| Compound | Space group | Case | Theory | Remark | Calculated E_gap [eV] | experiment |
|---|---|---|---|---|---|---|
| In2SeS | P-3m1 | sheet, 1 layer | HSE06@PBE | - | 2.45 | - |
| CdAs | - | slab cut parallel to the (010) plane, thickness: approx. 8 Å | PBEsol | - | 0.66 | - |
| Pb3CSe | #156 | - | PBE | - | 0.00 | - |
| ordered Ga0.5Al0.5Te | - | two-dimensional (2D) nanosheet | revPBE | - | 1.81 | - |
| GaAlNP | P3m1 | (11-20) surface, 8.6 Å film | MS2 | - | 1.42 | - |
| ordered CdTe0.25Se0.75 | #215 | - | rSCAN | - | 0.83 | - |
| (100) tetragonal WO3 surface | #130 | d_slab = 7.9 Å | vdW-DF-cx | - | 2.03 | bulk WO3 (γ, monoclinic I): band gap 2.6 eV (298 K) |
| (100) ordered Zr0.6Ti0.4N surface | #12 | d_slab = 10.6 Å | PBE | - | 0.00 | - |
| (100) InBAlAs3 surface | #44 | d_slab = 3.8 Å | HSE06 | - | 1.28 | - |
| Rh3Si2 | - | slab cut parallel to the (0001) plane, roughly 10 Å in thickness, outermost Rh sites occupied by Co | LDA | - | 0.00 | - |
| wurtzite BP | P63mc | (10-10) surface, 8.3 Å film | PBE | - | 0.73 | bulk BP (F-43m): band gap 2.0 eV (298 K) |
| diamond-cubic Ge | Fd-3m | (001) surface, 18.7 Å film, hydrogen-capped | PBE | - | 0.36 | - |
| (10-10) WZ AlAs surface | - | d_slab = 10.5 Å | revPBE | - | 1.66 | bulk AlAs (cubic, F-43m): band gap 2.16 eV (indirect) |
| (11-20) HfN surface | #186 | d_slab = 8.6 Å | PBEsol | - | 0.00 | bulk HfN (Fm-3m): band gap 0 eV (a metal, no gap) |
| (001) c-Si surface | - | H-capped slab of thickness 8.2 Å | HSE06@PBE | - | 2.16 | bulk Si (Fd-3m): band gap 1.1 eV (bulk) |
| Mo2WSe3Te3 | #8 | - | PBE | - | 0.76 | - |
| WMoS2Se2 | #6 | two-dimensional (2D) nanosheet, 1L | HSE06@PBE | - | 2.01 | WMoS2Se2 (alloy, P63/mmc): optical gap 1.74 eV (nanostructure, UV-Vis absorbance) |
| InSb3Te6 | Cm | - | HSEsol | - | 0.00 | - |
| (11-20) CaAl2PbSi surface | #156 | d_slab = 6.5 Å | PBE | doubtful: the gap is so narrow that the bands may be crossed or inverted | 0.05 | - |
| (100) KLaHf2O6 surface | #44 | d_slab = 8.8 Å | HSEsol | doubtful: the cells may differ in a second way, such as a distortion that only some of them made, so their differences needn't come from the stated change | 5.20 | - |
| wurtzite BN | - | - | HSE06@PBE | - | 6.59 | BN (phase not stated): band gap 6.4 eV (300 K, indirect) |
| (111) fluorite-type PtAl2 surface | - | d_slab = 10.2 Å | PW91 | - | 0.00 | bulk PtAl2 (Fm-3m): band gap 0 eV (a metal, no gap) |
| LaNi2As2 | I4/mmm | (101) surface, 7.6 Å film | r2SCAN | - | 0.00 | - |
| jadeite (NaAlSi2O6) | #15 | - | PBE0 | - | 7.85 | - |
| (0001) Y2O3 surface | #167 | d_slab = 7.5 Å | WC | - | 3.31 | bulk Y2O3 (cubic bixbyite, Ia-3): optical gap 5.71 eV (powder, diffuse reflectance) |
| (10-10) hexagonal GaP surface | - | d_slab = 10.0 Å | HSE06@PBE | - | 2.11 | GaP (P63mc): band gap 2.19 eV (nanostructure, film, 10 K, photoluminescence excitation) |
| (11-20) ordered Si0.5Ge0.5 surface | #187 | H-capped slab of thickness 7.8 Å | PBEsol0 | - | 2.78 | Si0.5Ge0.5 (alloy, amorphous): optical gap 1.43 eV (film, hydrogenated a-Si,Ge:H, about 50 at.% Ge, magnetron sputtered, Tauc plot) |
| BAs | #187 | two-dimensional (2D) nanosheet, 3-layer stack | HSE06@PBE | - | 1.01 | bulk BAs (zincblende, F-43m): band gap 1.82 eV |
| AlCl3 | #12 | - | HSE06@PBE | - | 6.60 | - |
| CuScAsCl | #160 | two-dimensional (2D) nanosheet, 1L | PBE+D3(BJ) | - | 0.00 | - |
| (110) zinc blende CdTe surface | #216 | d_slab = 13.6 Å | HSE06@PBE | - | 2.02 | bulk CdTe (F-43m): band gap 1.5 eV (bulk) |
| (010) ordered Ge0.5Si0.5O2 surface | #14 | d_slab = 6.6 Å | HSE06@PBE | - | 4.66 | - |